Simulation summary

When Cd2Cl3Br [P3m1] is calculated with PBE+D3(BJ) (remark: without LO-TO splitting), the highest phonon wavenumber at q = 0 (without LO–TO splitting) is 227 1/cm.
When brannerite-type Ti₂ThO₆ is calculated with DFT (PBEsol) (remark: without LO-TO splitting), the highest phonon wavenumber at q = 0 (without LO–TO splitting) is 751 1/cm. Measurements on it find a highest zone-centre phonon of 765 cm⁻¹ (brannerite (monoclinic), ceramic, Raman spectroscopy).
When W₂CaSrS₆ [P4/mmm] is calculated with PET-OMAD-S (machine-learned potential) (remark: without LO-TO splitting), the highest phonon wavenumber at q = 0 (without LO–TO splitting) is 483 1/cm.
When LiZn [P4/mmm] is calculated with r2SCAN meta-GGA (remark: without LO-TO splitting), the highest phonon wavenumber at q = 0 (without LO–TO splitting) is 354 1/cm.
When MoZrK₂O₆ [P4/mmm] is calculated with DFT (PBE) (remark: without LO-TO splitting), the highest phonon wavenumber at q = 0 (without LO–TO splitting) is 767 1/cm.
We ran DFT (PBEsol) on B₆O [R3̄m] (ε_[11̄00] = -0.8%, uniaxial) (remark: without LO-TO splitting) and found that its highest phonon wavenumber at q = 0 (without LO–TO splitting) is 1155 1/cm.
We ran DFT-LDA on rutile GeO2 [P42/mnm] (remark: without LO-TO splitting) and found that its highest phonon wavenumber at q = 0 (without LO–TO splitting) is 837 1/cm. Experiment gives GeO2 (P42/mnm) a highest zone-centre phonon of 870 cm⁻¹ (rutile, single crystal, nonpolarized backscattering Raman).
When Sc3In2GaN6 [C2/m] is calculated with PET-OMAD-S (machine-learned potential) (remark: without LO-TO splitting), the highest phonon wavenumber at q = 0 (without LO–TO splitting) is 586 1/cm.